When trigonal VMoP2 (#156) is calculated with PET-OMat-S (machine-learned potential), the VRH shear modulus G is 130.1 GPa, the aggregate Young's modulus Y (VRH) is 316.1 GPa, the C11 is 282.4 GPa, the C12 is 87.70 GPa, the C13 is 141.2 GPa and the C33 is 408.8 GPa.
We ran PBEsol+U on cubic ScNiP (#216) and found that its VRH shear modulus G is 76.43 GPa, its aggregate Young's modulus Y (VRH) is 195.0 GPa, its C11 is 246.2 GPa, its C12 is 93.82 GPa and its C44 is 76.58 GPa.
We ran DFT-r2SCAN on Pb2STe (Pmm2) (-1.5% biaxial strain in the (100) plane) and found that its electron effective mass is 0.21 m_e.
We ran LDA+U on O'3-sodium nickel dioxide (#12) (remark: not the ground state) and found that its net magnetization is 0.00 μ_B/atom.
We ran DFT-PBE on orthorhombic PtCoGeSi (#26) (uniaxial [100] strain of -3%) and found that its maximum first-shell Ge–neighbour separation r_max is 2.832 Å and its average transverse strain is 1.147 %.
When tetragonal BaZnPF (#129) is calculated with DFT-PBE, the enthalpy of formation is -1.91 eV per atom.
When tetragonal SrBaZr2O6 (#123) is calculated with DFT-r2SCAN, the electron effective mass is 0.51 m_e.
When rock-salt stannous telluride ((001) biaxial strain, ε = +3%) is calculated with DFT-PBEsol, the strain energy is 21.82 meV per atom and the direction-averaged in-plane stress σip (positive for tension) is 3.455 GPa.
When rhombohedral LaAlO3 (R-3c) is calculated with DFT-PBEsol (remark: doubtful), the lowest optical-branch frequency at the BZ center (negative for an imaginary mode) is 26.44 cm-1.
When Pt3PdSi4 (Pm) (+1.2% biaxial strain in the (100) plane) is calculated with DFT-PBEsol, the a-axis lattice constant is 5.516 Å, the b-axis length is 3.610 Å, the c is 6.027 Å, the density is 11.12 g cm⁻³, the nearest-neighbor distance averaged over all atoms is 2.424 Å and the shortest Pd nearest-neighbour distance is 2.423 Å.
We ran DFT-PBEsol on monoclinic Pt2Co2SiSn3 (#6) and found that its average first-shell bond length around the Sn site is 2.748 Å.
When trigonal In3Ga2AlN6 (#156) (+1.5% shear, axes [11-20] and [1-100]) is calculated with DFT-PBEsol (remark: doubtful: the differences between the cells may be largely numerical noise or rounding), the reciprocal of the direction-averaged inverse hole effective mass is 0.259 m_e.
When FeSbTe4 (P2/m) is calculated with DFT-r2SCAN, the calculated bandgap is 0.00 eV.
When cubic RuCo (#221) is calculated with DFT-r2SCAN (remark: doubtful: it includes the strain energy of another functional's geometry), the E − E(Pm) is 20.56 meV per atom.
We ran GFN1-xTB (tight binding) on trigonal WMoS3Se (#156) ((0001) biaxial strain, ε = -0.5%) and found that its strain energy is 0.575 meV per atom and its direction-averaged in-plane stress σip (positive for tension) is -1.018 GPa.
We ran DFT-r2SCAN on B2 CoFe (#221) (uniaxial [110] strain of -3%) and found that its atomic volume is 11.2 Å^3/atom. In the lab, unstrained CoFe (Pm-3m) shows a volume of 11.66 Å³/atom (diffraction).
When W2TiVO8 (Immm) (+2.4% biaxial strain in the (001) plane) is calculated with LDA+U (remark: not the ground state), the net magnetization is 0.21 μ_B/atom.
We ran WC on monoclinic WMo5 (#12) and found that its electronic density of states near the Fermi level (within about 0.2 eV) is 0.587 states/eV per atom.
When tetragonal TaCoNiAl (#99) is calculated with PET-OMat-S (machine-learned potential), the C44 is 114.8 GPa, the Poisson's ratio (Hill) is 0.305, the longitudinal sound velocity vl (polycrystalline) is 5.364 km s⁻¹, the vt (polycrystal) is 2.843 km s⁻¹ and the Debye temperature ΘD from the average sound velocity is 402.2 K.
We ran rVV10 on trigonal MoSTe (#156) ((0001) biaxial strain, ε = +2%) and found that its a-axis lattice constant is 3.469 Å, its c is 26.38 Å, its density is 6.176 g cm⁻³, its nearest-neighbor distance averaged over all atoms is 2.598 Å, its shortest Mo nearest-neighbour distance is 2.475 Å and its maximum first-shell Mo–neighbour separation r_max is 2.763 Å.
We ran DFT-PBE on bcc Fe (Im-3m) and found that its net magnetization is 2.24 μ_B/atom. Experimentally, it has a saturation moment per atom of 2.22 μB (from saturation magnetisation).
When cubic Ba2ZrSnO6 (#225) (in the Ba2TiSnO6 lattice) is calculated with DFT-PBEsol, the calculated bandgap is 4.79 eV. In the lab, unstrained BaZr0.5Sn0.5O3 (alloy, Pm-3m) shows a band gap of 4.2 eV (UV-vis diffuse reflectance at room temperature).
We ran GFN1-xTB (tight binding) on monoclinic ordered In0.75Ga0.25N (#8) ((001) biaxial strain, ε = +2.4%) and found that its atomic volume is 16.5 Å^3/atom.
When stannite Cu2HgSiTe4 (#121) ((001) biaxial strain, ε = -3.6%) is calculated with DFT-r2SCAN, the strain energy is 15.94 meV per atom and the direction-averaged in-plane stress σip (positive for tension) is -2.602 GPa.